Computed values

Crystal	Symmetry	System	Functional	Remark	Result	measured
As4BiGa2In3	R3m	-	r2SCAN	-	DOS within ~0.2 eV of EF 0.083 states/eV per atom	-
ordered Ba0.5Sr0.5F	R-3m	(0001) in-plane biaxial strain of +1.5%	PBEsol	-	DOS within ~0.2 eV of EF 0.280 states/eV per atom; E_strained − E_unstrained 2.609 meV atom⁻¹; mean in-plane stress (negative in compression) 1.007 GPa	-
L10 NiFe	P4/mmm	-3% uniaxial strain along [100]	HSE06	-	DOS within ~0.2 eV of EF 0.291 states/eV per atom; spin polarization ratio near the Fermi energy -27.35 %; highest spin magnetic moment among all atomic sites 3.407 Bohr magnetons; uniaxial stress (tension positive) -9.260 GPa	unstrained NiFe (alloy, Fm-3m): ordered moment = 2.6 μB (for Fe, neutron diffuse scattering)
AgAl2Ti	Fm-3m	-	PBEsol+SOC	-	DOS within ~0.2 eV of EF 0.875 states/eV per atom	-
NbW2Au3	P4/mmm	-	PBEsol+SOC	-	DOS within ~0.2 eV of EF 0.826 states/eV per atom	-
Ge2Ni3Ru	P4mm	-	PBEsol	-	DOS within ~0.2 eV of EF 0.833 states/eV per atom; elastic stiffness constant C11 211.0 GPa; elastic stiffness constant C12 223.6 GPa; elastic stiffness constant C13 176.1 GPa; elastic stiffness constant C33 316.4 GPa; elastic stiffness constant C44 39.26 GPa	-
Ag2Au3Sr	P6/mmm	-	MS2	-	DOS within ~0.2 eV of EF 0.396 states/eV per atom	-
Ca2N2F	C2/c	+1% biaxial strain in the (001) plane	optB86b-vdW	-	DOS within ~0.2 eV of EF 0.285 states/eV per atom	-
AsIn2N	P-4m2	(001) in-plane biaxial strain of -2.4%	v2-sregTM	-	DOS within ~0.2 eV of EF 0.223 states/eV per atom; average vF 3.166 10⁵ m/s	-
ordered W1.5Mo0.5Ru	Cmmm	fixed Nb3MoRu2 cell	HSE06	-	DOS within ~0.2 eV of EF 0.654 states/eV per atom	-
AlPd2	C2/m	-	N12	-	DOS within ~0.2 eV of EF 0.354 states/eV per atom	-
Cu	Fm-3m	+1.8% shear strain between [001] and [110]	AM05	-	DOS within ~0.2 eV of EF 0.296 states/eV per atom; average vF 10.96 10⁵ m/s; unscreened plasma energy averaged over polarisation directions 9.148 eV; direction-averaged resistivity scaling figure of merit (ρ0λ) 6.494 10⁻¹⁶ Ω m²; E_strained − E_unstrained 1.054 meV atom⁻¹; σ_shear 1.672 GPa	unstrained Cu (Fm-3m): plasma energy = 8.88 eV (Drude fit to measured dielectric function)
Ge2Pt3	P-3m1	-	WC	doubtful: the cells may differ in a second way, such as a distortion that only some of them made, so their differences needn't come from the stated change	DOS within ~0.2 eV of EF 0.404 states/eV per atom	-
Ni2In-type CoGeMn	-	-	HSE06	-	DOS within ~0.2 eV of EF 0.309 states/eV per atom; spin polarization ratio near the Fermi energy -20.71 %; highest spin magnetic moment among all atomic sites 3.973 Bohr magnetons	ordered moment = 2.4 μB (hexagonal Ni2In-type, for Mn, NMR)
BSi2Ta6	P-62m	-	r2SCAN	-	DOS within ~0.2 eV of EF 0.957 states/eV per atom	-
Zr3NbGa2N2	P3m1	-	r2SCAN	-	DOS within ~0.2 eV of EF 0.457 states/eV per atom	-
HfIr7	Fm-3m	-	r²SCAN+SOC	-	DOS within ~0.2 eV of EF 0.709 states/eV per atom	-
Ga3YZn	I4mm	-	r2SCAN	-	DOS within ~0.2 eV of EF 0.180 states/eV per atom; unscreened plasma energy averaged over polarisation directions 4.274 eV; basal-plane Drude plasma energy ħω_p 4.888 eV; Drude plasma frequency for light polarized along c 2.645 eV; direction-averaged resistivity scaling figure of merit (ρ0λ) 25.04 10⁻¹⁶ Ω m²; ρλ perpendicular to the c-axis 19.99 10⁻¹⁶ Ω m²	-
CFe2	I4/mcm	fixed Fe2B cell	PBEsol	-	DOS within ~0.2 eV of EF 0.803 states/eV per atom; spin polarization ratio near the Fermi energy -23.23 %; highest spin magnetic moment among all atomic sites 1.863 Bohr magnetons	-
SnV2	I4/mmm	(100) in-plane biaxial strain of +1%	r2SCAN	-	DOS within ~0.2 eV of EF 0.631 states/eV per atom; average vF 3.386 10⁵ m/s; E_strained − E_unstrained 2.175 meV atom⁻¹; mean in-plane stress (negative in compression) 2.265 GPa	-
C3HfNTi3	Amm2	fixed Ti3NbC3N cell	r2SCAN	-	DOS within ~0.2 eV of EF 0.206 states/eV per atom	-
SbScZn2	I4/mmm	fixed ScAu2Sb cell	WC	-	DOS within ~0.2 eV of EF 0.709 states/eV per atom; average vF 5.308 10⁵ m/s	-
B4Nb	Immm	fixed CrB4 cell	HSE06	-	DOS within ~0.2 eV of EF 0.201 states/eV per atom	-
InAuSb2	Pmm2	-	HSE12s+SOC	doubtful: the cells may differ in a second way, such as a distortion that only some of them made, so their differences needn't come from the stated change	DOS within ~0.2 eV of EF 0.374 states/eV per atom; average vF 10.18 10⁵ m/s	-